Benchmark for GdNi5 (P6/mmm)

Lattice constant c: calculated: PBEsol 3.901 Å | lab: 3.968 Å; 3.968 Å (powder X-ray diffraction); 3.964 Å (CaZn5 type, X-ray diffraction); 3.98 Å (D2d)
Formation energy: calculated: SevenNet-0 (machine-learned potential) -0.327 eV/atom; r²SCAN -0.274 eV/atom; MACE-MPA-0 (machine-learned potential) -0.314 eV/atom; PET-OMat-S (machine-learned potential) -0.295 eV/atom; PBEsol -0.315 eV/atom | lab: -165 kJ/mol, or -0.285 eV/atom (formation enthalpy, powder, direct synthesis calorimetry)
Volume: calculated: r²SCAN 13.35 Å³/atom; MACE-MPA-0 (machine-learned potential) 13.77 Å³/atom; PBEsol 13.11 Å³/atom; PET-OMat-S (machine-learned potential) 13.63 Å³/atom; SevenNet-l3i5 (machine-learned potential) 13.64 Å³/atom; SevenNet-0 (machine-learned potential) 13.62 Å³/atom | lab: 13.79 Å³/atom (diffraction)